| Compound | Symmetry | System | Functional | Result | expt. |
|---|---|---|---|---|---|
| tetragonal Sr3Ga2O6 | #139 | - | r2SCAN | hole mass (harmonic mean over directions) 1.120 m_e | - |
| monoclinic Hf2Zr2Ta3NbSn4 | #5 | - | r2SCAN | density 10.87 g/cm³; mean distance to the nearest neighbour 2.893 Å; lattice constant a 5.733 Å; lattice constant b 15.32 Å; lattice constant c 5.738 Å; β of the conventional cell 90.29 ° | - |
| tetragonal HfTi4C2N3 | #107 | - | SevenNet-l3i5 (machine-learned potential) | formation energy -1.45 eV/atom | - |
| plumboselite (Pb3SeO5) | Cmc21 | - | r2SCAN+rVV10 | lattice constant a 10.52 Å; lattice constant b 10.64 Å; lattice constant c 5.728 Å | a = 10.538, b = 10.745, c = 5.758 Å (diffraction, on the paper's own axes) |
| UBi2O6 | P-3m1 | (11-20) surface, 5.8 Å film | PBEsol | ionization energy 5.22 eV | - |
| monoclinic NbOBrI2 | #12 | Mo at the Nb position, site fraction 1/6 | HSE06 | calculated widest gap near the Fermi level 1.290 eV; calculated gap between filled and empty levels 1.290 eV; net spin moment of the cell 1 μB; largest spin moment on one atom 0.846 μB | - |
| SiC2N4 | Pn-3m | Ir substituting for Si, 1 in 8 | PBEsol | calculated widest gap near the Fermi level 2.550 eV; calculated gap between filled and empty levels 0.000 eV | - |
| (010) monoclinic Mg2Cd3Se2Te3 surface | #8 | 8.9 Å thick film | PBEsol | surface energy 0.33 J/m2 | - |